DFT results

MoPt2-type VPt2 (Immm)
functional: HSEsol
lowest optical-branch frequency at the BZ center (negative for an imaginary mode): 114.4 cm^-1

Au4MnHf (P4/mmm), pressure: 16 GPa
functional: r2SCAN
average DOS within approximately ±0.2 eV of the Fermi level: 0.354 states/eV per atom
spin polarization around the Fermi energy: 12.40 %
largest on-site spin moment: 4.181 μB

hcp Al (P6_3/mmc), uniaxially strained by +0.8% along [0001]
functional: PBEsol
average DOS within approximately ±0.2 eV of the Fermi level: 0.412 states/eV per atom
Fermi-surface average of v_F: 15.12 10⁵ m/s
strain energy: 0.657 meV atom⁻¹
axial stress under uniaxial loading (tensile positive): 1.035 GPa

Cu (Fm-3m), +1% uniaxial strain along [110]
functional: WC
average DOS within approximately ±0.2 eV of the Fermi level: 0.301 states/eV per atom
Fermi-surface average of v_F: 10.84 10⁵ m/s
polarization-averaged intraband plasma energy: 9.017 eV
mean ρ_0 × λ over crystal directions: 6.594 10⁻¹⁶ Ω m²
observed: unstrained Cu (Fm-3m): plasma energy 8.8 eV (Drude fit to optical data)